First-principles data

Compound & Space group & System & Method & Remark & Result & observed \\
\hline
Ta$_3$TiC$_2$Ge$_2$ & #156 & - & HSE06 & - & bulk modulus 210 GPa & - \\
HfTiCoIn & P4mm & +2% uniaxial strain along [110], other dimensions held & r²SCAN & - & net moment 0.4 μB/atom & - \\
YSc3Ru6Ni2 & R3m & - & SOGGA11 & - & energy of formation -0.4 eV/atom & - \\
SrBa3Ti4O12 & Amm2 & - & optB88-vdW & doubtful: it includes the strain energy of another functional's geometry & energy of formation -3.7 eV/atom & - \\
PdAuSn$_2$ & #164 & P = 2 GPa & r2SCAN+rVV10 & - & volume 21 Å³/atom & - \\
La$_6$InPb$_2$ & #189 & - & r²SCAN & - & density 7.279 g/cm³; mean distance to the nearest neighbour 3.356 Å; lattice constant a 8.851 Å; lattice constant c 4.582 Å; mean distance from the Pb site to its 9 nearest neighbours 3.435 Å & - \\
URuIn5 & P4/mmm & - & PBEsol & not the ground state & volume 22 Å³/atom & - \\
Rh8Au & I4/mmm & - & WC & doubtful: it includes the strain energy of another functional's geometry & energy of formation 0.1 eV/atom & - \\
ZrNi2Ge & P63/mmc & +1.6% biaxial strain in the (0001) plane & LDA & - & density of states within about 0.2 eV of the Fermi level 0.674 states/eV per atom & - \\
Ba$_2$MnB$_2$O$_6$ & #166 & - & SevenNet-l3i5 (machine-learned potential) & not the ground state & elastic constant C11 -44.56 GPa; elastic constant C12 333.6 GPa; elastic constant C13 47.92 GPa; elastic constant C33 89.82 GPa; elastic constant C44 -26.06 GPa & - \\
Cu$_4$Zn$_2$SiGeSe$_6$Te$_2$ & #6 & applied [010]–[100] shear of +3.6% & r²SCAN & - & energy relative to the unstrained cell 3.111 meV/atom; shear stress 1.217 GPa & - \\
TiVS$_4$ & #164 & lattice parameters set to HfVS$_4$ values & rVV10 & - & mean distance to the nearest neighbour 2.451 Å; mean distance from the Ti site to its 6 nearest neighbours 2.463 Å & - \\
Mg$_3$Zn$_2$S$_2$Te$_3$ & #44 & - & PET-OMat-S (machine-learned potential) & - & volume 28 Å³/atom & - \\
MoCu$_3$Te$_4$ & #215 & - & HSE06 & - & energy of formation -0.1 eV/atom & - \\
hexagonal trilithium antimonide & - & +1.2% equibiaxial strain in (0001) & GW (G0W0@PBEsol) & - & calculated smallest direct gap 2.601 eV & Li3Sb (Fm-3m): smallest direct gap 3.1 eV (film, optical) \\
GaScO$_3$ & #160 & - & r²SCAN & - & calculated band gap 2.7 eV & - \\